{"formula": "monoclinic Au5Sn", "sg": "P2/m", "xc": "PBEsol", "volume [Å³ per atom]": 17.9, "experiment": "Au5Sn (R32): volume = 17.88 Å³/atom (diffraction)"}
{"formula": "BaSr2Ti3O9", "sg": "P-3m1", "case": "+2.4% biaxial strain in the (0001) plane", "xc": "PBEsol", "volume [Å³ per atom]": 12.5}
{"formula": "LaPdPb", "sg": "P-6m2", "xc": "PET-OMAD-S (machine-learned potential)", "volume [Å³ per atom]": 24.8}
{"formula": "TiCrMn2Rh12", "sg": "I4/mmm", "xc": "r2SCAN", "volume [Å³ per atom]": 13.8}
{"formula": "triclinic CsH5P2O8", "sg": "P-1", "xc": "PBEsol", "volume [Å³ per atom]": 12.2, "experiment": "volume = 12.22 Å³/atom (diffraction)"}
{"formula": "Rh", "sg": "R-3m", "case": "at 4.5 GPa", "xc": "PBEsol", "volume [Å³ per atom]": 13.3, "experiment": "Rh (Fm-3m) at ambient pressure: volume = 13.75 Å³/atom (diffraction)"}
{"formula": "hexagonal SnC", "sg": "P6_3mc", "case": "-0.8% uniaxial strain along [11-20]", "xc": "LDA", "volume [Å³ per atom]": 15.8}
{"formula": "rhombohedral SrMg2Bi2O8", "sg": "R-3", "xc": "PBEsol", "volume [Å³ per atom]": 13.8}